Computed values

## gallium niobate (I-4)
mBEEF results
volume: 24 Å³/atom
lab value: GaNbO4 (C2): volume = 12.59 Å³/atom (diffraction)